Calculated properties

Crystal, Symmetry, System, Theory, Remark, Result, lab value
SrHgPBr, Pmm2, -, PBE+D3(BJ), -, theoretical energy band gap 0.47 eV, -
rock salt CdS, -, -, MACE-MPA-0+D3(BJ) (machine-learned potential), -, bulk elastic modulus 82 GPa, CdS (P63mc): bulk modulus = 62 GPa
C, -, "sheet, +2% in-plane uniaxial strain perpendicular to the shortest lattice vector", CHGNet 0.3.0 (machine-learned potential), without LO-TO splitting, highest optical phonon frequency at Γ 1176 cm^-1, -
CuZnO2, "P3m1, trigonal", -, MACE-MPA-0 (machine-learned potential), -, elastic tensor component C44 20.65 GPa, -
Fe2Pt3Ni3, "Cmmm, orthorhombic", pressure: 20 GPa, WC, -, density of states within about 0.2 eV of the Fermi energy 0.834 states/eV per atom; spin polarisation in the vicinity of the Fermi level -51.97 %; highest spin magnetic moment among all atomic sites 2.938 μ_B, -
SnSiO4, "P2_1, monoclinic", -, PBE, -, heat of formation -1.89 eV per atom, -
Mo2S3Se, "P3m1, trigonal", pressure: 1.5 GPa, PBE+D3(BJ), -, theoretical energy band gap 0.59 eV, "Mo2S3Se (alloy, P63/mmc): optical gap = 1.79 eV (1 layer, photoluminescence)"
HfWO5, "Pmn2_1, orthorhombic", biaxially strained by +2% in the (100) plane, r2SCAN, -, theoretical energy band gap 1.36 eV, -